Calculated properties

compound  symmetry  system  functional  remark  result  observed
ordered Ta0.5Nb0.5P  C2/m  -  PBE  -  average DOS within approximately ±0.2 eV of the Fermi level 0.625 states/eV per atom  -
ordered HfSSe0.5Te0.5  P3m1  -  optB88-vdW  -  V/N 24.9 Å^3/atom  -
GeSi4C4Sn  P3m1  +2% biaxial strain in the (10-10) plane  GFN1-xTB (tight binding)  -  V/N 14.0 Å^3/atom  -
FeCo  R-3m  -  PBE  -  mass per unit volume 8.289 g/cm3; mean distance to the closest neighbouring atom 2.518 Å; lattice parameter a 2.549 Å; unit-cell parameter c 12.26 Å; average Co-site bond length (12 nearest neighbors) 2.534 Å  FeCo (phase not stated): density 8031 kg/m³
B2 NiTi  Pm-3m  -  PBEsol  -  lattice parameter a 2.967 Å; mass per unit volume 6.772 g/cm3; mean distance to the closest neighbouring atom 2.570 Å  a = 3.015 Å (B2, 298 K), density 6.45 g/cm³ (austenite)
ordered Ta0.5Nb0.5N  Imm2  +1.6% biaxial strain in the (001) plane  PBEsol  -  calculated band gap 0.00 eV  -
Zn5MgO6  R3  -  BLYP  -  average electron effective mass 0.20 m₀  -
InS  -  free-standing 2D crystal  PBEsol  -  mean distance to the closest neighbouring atom 2.514 Å; out-of-plane distance between the outermost atoms 5.156 Å; lattice parameter a 3.833 Å; average S-site bond length (3 nearest neighbors) 2.514 Å  -
CrNb2Si6  C222  -  PET-OMat-S (machine-learned potential)  -  V/N 13.9 Å^3/atom  -
In6Au3Cu2Co  P2/m  -  PBEsol  doubtful: it includes the strain energy of another functional's geometry  formation energy from the elements -0.05 eV/atom  -
Nb2Ta2AsN3  C2  -  LDA  -  mass per unit volume 11.28 g/cm3; mean distance to the closest neighbouring atom 2.248 Å; lattice parameter a 4.253 Å; unit-cell parameter b 10.79 Å; unit-cell parameter c 4.270 Å; lattice angle β of the conventional cell 92.35 degrees  -
HgPb2S2Se  P3m1  -  HSEsol  -  calculated lowest direct bandgap 0.928 eV  -
GeSiN2O  P21  -  PBEsol  -  V/N 12.9 Å^3/atom  -
ZrGeTe  P4/nmm  +1.2% uniaxial strain along [001]  r2SCAN+rVV10  -  V/N 21.7 Å^3/atom  unstrained ZrGeTe (P4/nmm): volume 21.42 Å³/atom (diffraction)
PbMnBaSb  Imm2  -  MACE-MPA-0 (machine-learned potential)  -  formation energy from the elements -0.28 eV/atom  -
Cd2ZnS2Se  I-4m2  +1% biaxial strain in the (001) plane  WC  -  V/N 23.9 Å^3/atom  -
zinc-blende FeN  F-43m  +1.6% uniaxial strain along [110], other dimensions held  r²SCAN  -  average DOS within approximately ±0.2 eV of the Fermi level 0.547 states/eV per atom; mean carrier speed at the Fermi energy 4.088 10⁵ m/s  -
tetrataenite (FeNi)  -  +2% biaxial strain in the (001) plane, other dimensions held  LDA  -  total magnetic moment per atom 1.60 μB per atom  unstrained Fe0.5Ni0.5 (alloy, Fm-3m): saturation moment per atom 1.65 μB (magnetisation)
ReMoW2S8  P-6m2  -  PBE+D3(BJ)  -  lattice parameter a 3.150 Å; unit-cell parameter c 24.09 Å; mass per unit volume 7.269 g/cm3; mean distance to the closest neighbouring atom 2.403 Å  -
ordered Ge0.75Si0.25  P-6m2  +3% uniaxial strain along [0001]  LDA  -  calculated band gap 0.00 eV  -
ordered In0.5Ga0.5P0.5Sb0.5  Pmm2  +2% biaxial strain in the (001) plane, other dimensions held  PBEsol  -  calculated band gap 0.00 eV  -
SnNbS2Se2  P3m1  at 8 GPa  PBE+D3(BJ)  -  average DOS within approximately ±0.2 eV of the Fermi level 0.452 states/eV per atom  -
AlGa2NAs2  Imm2  -  PBE  -  average DOS within approximately ±0.2 eV of the Fermi level 0.026 states/eV per atom  -
Ga5P2As3  I-4m2  -2.4% biaxial strain in the (001) plane, other dimensions held  GFN1-xTB (tight binding)  -  total energy per atom referenced to zero strain 12.08 meV/atom; average in-plane stress (tensile positive) -3.683 GPa  -
TaInSr2O6  C2/m  +3% biaxial strain in the (100) plane  PET-OMat-S+D3(BJ) (machine-learned potential)  -  total energy per atom referenced to zero strain 21.00 meV/atom; average in-plane stress (tensile positive) 7.825 GPa  -
VNbO5  Cm  -1.5% biaxial strain in the (001) plane  rev-vdW-DF2  -  average electron effective mass 1.48 m₀  -
PbSn2Si5  P-42m  -  PBEsol  doubtful: differences from other cells or methods may come from unequal k-meshes, smearings or other settings  arithmetic mean of the Voigt and Reuss shear moduli 38.52 GPa; aggregate Young's modulus Y (VRH) 96.27 GPa; C11 101.1 GPa; C12 44.84 GPa; C13 46.07 GPa; C33 100.8 GPa  -
WNbO4  Cmmm  +1.6% biaxial strain in the (001) plane  PBE  -  lattice parameter a 7.147 Å; unit-cell parameter b 7.215 Å; unit-cell parameter c 2.767 Å; mass per unit volume 7.932 g/cm3; mean distance to the closest neighbouring atom 2.032 Å; minimum distance from W to its nearest neighbors 1.995 Å  -
ordered BaZr0.5Ti0.5O3  P4mm  on the lattice of Pb2ZrTiO6  B3LYP  -  calculated lowest direct bandgap 4.332 eV  -
SnSSe  -  sheet  PBE  -  calculated band gap 0.98 eV  -
AlCuO2  I4mm  at 8 GPa  PBE+D3(BJ)  -  average DOS within approximately ±0.2 eV of the Fermi level 0.316 states/eV per atom; mean carrier speed at the Fermi energy 3.143 10⁵ m/s  -
CoMoSi  P-62m  -1.5% uniaxial strain along [11-20]  PBE  -  V/N 12.6 Å^3/atom  -